Simulation summary

With PBEsol, we obtain for monoclinic K2PbCl4 (space group #12) a lowest zone-centre optic mode frequency (negative when imaginary) of 49.66 cm^-1, a mean high-frequency relative permittivity of 3.118 and a directionally averaged long-wavelength refractive index of 1.766. Calculations on monoclinic MoO3 (space group #9) with TASK yield a median of the optical transition energies of 5.408 eV. Experimentally, GaAs (F-43m) has a volume of 22.59 Å³/atom (diffraction). Calculations on wurtzite GaAs with PBEsol yield a cell volume per atom of 22.7 Å3/atom. With PET-OMat-S (machine-learned potential), we obtain for tetragonal Ba3Mg4La (space group #123) (remark: without LO-TO splitting) a highest optical phonon frequency at Γ of 165 cm^-1. With HSE06, we obtain for CuGa4MnSe8 (space group R3m) (+4.5% biaxial strain in the (0001) plane, other dimensions held) a calculated bandgap energy of 0.00 eV. Calculations on rhombohedral CuHfO3 (space group #148) with PBEsol yield a total magnetic moment per atom of 0.20 Bohr magnetons per atom. With PBEsol, we obtain for monoclinic Sr2LuBiO6 (space group #12) ((010)-plane biaxial strain: -1.6%) a me* of 0.46 m0. Calculations on tetragonal CrTiNbN3 (space group #107) with PBEsol (remark: not the ground state) yield a C44 of 100.2 GPa, a VRH Poisson's ratio of 0.282, a longitudinal wave speed cL in a polycrystal of 8.429 km s⁻¹, a vt (polycrystal) of 4.645 km s⁻¹ and a Debye temperature from elastic wave velocities of 726.9 K. With PET-OMat-S (machine-learned potential), we obtain for rhombohedral Zr2AuAl3 (space group #166) a formation energy from the elements of -0.63 eV atom⁻¹. Calculations on hexagonal CaRh3Ga2 (space group #191) with r2SCAN yield a formation energy from the elements of -0.70 eV atom⁻¹. With WC, we obtain for monoclinic Pd3Se4 (space group #12) (under uniaxial strain of -0.5% in the [100] direction) a mean density of states in a window of roughly ±0.2 eV centred on EF of 0.466 states/eV per atom. Experiment gives HfO2 (phase not stated) a formation enthalpy of -1114 kJ/mol, or -3.849 eV/atom (298 K). With HSE06, we obtain for o-HfO2 (space group #29) a formation energy from the elements of -3.73 eV atom⁻¹. With MACE-MPA-0 (machine-learned potential), we obtain for monoclinic Zn4HgS2Te3 (space group #8) a cell volume per atom of 26.9 Å3/atom. With r2SCAN, we obtain for cubic LiTiRhPb (space group #216) a bulk elastic modulus of 127 GPa. Calculations on monoclinic MgIn2Se2Te2 (space group #5) ((001)-plane biaxial strain: -2.4%) with HSE06 yield an a of 8.369 Å, a unit cell dimension b of 11.73 Å, a unit-cell parameter c of 6.119 Å, a crystal density of 4.998 g/cm3, a mean nearest-neighbor separation of 2.638 Å and a shortest Se nearest-neighbour distance of 2.575 Å. Calculations on CdZn3PbO6 (space group R3m) with SevenNet-l3i5 (machine-learned potential) yield a C44 of 31.51 GPa, a VRH Poisson's ratio of 0.379, a longitudinal wave speed cL in a polycrystal of 4.893 km s⁻¹, a vt (polycrystal) of 2.161 km s⁻¹ and a Debye temperature from elastic wave velocities of 303.8 K. With HSE06, we obtain for tetragonal Hf6Zn4InPb (space group #139) ((001)-plane biaxial strain: +3%) (remark: doubtful) an E_strained − E_unstrained of 15.11 meV/atom. With PBEsol, we obtain for trigonal GaAl3N2P2 (space group #156) a formation energy from the elements of -0.54 eV atom⁻¹. As measured, HfN (Fm-3m) has a shear modulus of 141 GPa (isotropic average), a Young's modulus of 420 GPa (ceramic, 298 K, 5% porosity) and a Poisson's ratio of 0.25 (cubic). Calculations on δ-HfN with r2SCAN yield a mean density of states in a window of roughly ±0.2 eV centred on EF of 0.294 states/eV per atom, an average vF of 11.25 10⁵ m/s, an isotropic shear modulus μ (Hill approximation) of 173.8 GPa, a polycrystalline Young's modulus (Hill) of 433.0 GPa, a VRH Poisson's ratio of 0.246 and a longitudinal wave speed cL in a polycrystal of 6.112 km s⁻¹. Calculations on Hf3RuRh2 (space group P4/mmm) with r2SCAN yield a cell volume per atom of 17.0 Å3/atom. Calculations on orthorhombic ordered MnCl0.5I2.5 (space group #38) with rev-vdW-DF2 yield a mean density of states in a window of roughly ±0.2 eV centred on EF of 0.660 states/eV per atom, a degree of spin polarisation around EF of 84.42 % and a maximum atom-resolved spin moment of 3.716 μB. Calculations on RuCoPbO6 (space group P-31c) with HSE06 yield a total magnetic moment per atom of 0.14 Bohr magnetons per atom. Calculations on monoclinic Ba2SrTi3O9 (space group #8) (shear strain of +3% between the [001] and [100] directions) with optB88-vdW (remark: doubtful) yield a mh* (harmonic average over directions) of 1.373 m0. With MS0, we obtain for rhombohedral AgBiTe2 (space group #166) (P-3m1 starting geometry) a formation energy from the elements of -0.14 eV atom⁻¹. With HISS+SOC, we obtain for orthorhombic Nb16CuPt (space group #65) a mean density of states in a window of roughly ±0.4 eV centred on EF of 0.780 states/eV per atom. Calculations on cubic Pb2CuWO6 (space group #225) with r2SCAN yield a mean density of states in a window of roughly ±0.2 eV centred on EF of 0.209 states/eV per atom, a degree of spin polarisation around EF of -100 % and a maximum atom-resolved spin moment of 0.683 μB. Calculations on Ta2NbVC3 (space group Cm) with PET-OMat-S (machine-learned potential) (remark: without LO-TO splitting) yield a highest optical phonon frequency at Γ of 724 cm^-1. With r2SCAN, we obtain for orthorhombic Ag2Te3 (space group #43) an a of 14.07 Å, a unit cell dimension b of 18.89 Å, a unit-cell parameter c of 4.677 Å, a crystal density of 6.398 g/cm3, a mean nearest-neighbor separation of 2.761 Å and a shortest Te nearest-neighbour distance of 2.747 Å. With r²SCAN+D3(BJ), we obtain for Ga7AlTe2Se6 (space group P3m1) (-1% uniaxial strain along [1-100]) an a of 3.810 Å, a unit-cell parameter c of 32.63 Å, a crystal density of 5.005 g/cm3, a mean nearest-neighbor separation of 2.468 Å, a shortest Te nearest-neighbour distance of 2.593 Å and a longest Te–X distance (X = first-shell neighbor) of 2.600 Å. With r2SCAN, we obtain for rhombohedral IrCu6 (space group #166) (under uniaxial strain of -1% in the [0001] direction) an a of 4.089 Å, a unit-cell parameter c of 17.34 Å, a crystal density of 11.38 g/cm3, a mean nearest-neighbor separation of 2.420 Å, a shortest Ir nearest-neighbour distance of 2.498 Å and a longest Ir–X distance (X = first-shell neighbor) of 2.856 Å. With PBEsol, we obtain for Fe2Pt2Pd5 (space group C2/m) (spins ferromagnetic) a formation energy from the elements of -0.10 eV atom⁻¹. Calculations on half-Heusler ErNiSb (space group #216) ((110)-plane biaxial strain: +1%) with r2SCAN yield a mean density of states in a window of roughly ±0.2 eV centred on EF of 2.019 states/eV per atom, an average vF of 0.168 10⁵ m/s, a degree of spin polarisation around EF of -99.11 %, a maximum atom-resolved spin moment of 2.943 μB, an E_strained − E_unstrained of 2.568 meV/atom and a mean in-plane stress σ∥ (positive = tensile) of 1.876 GPa.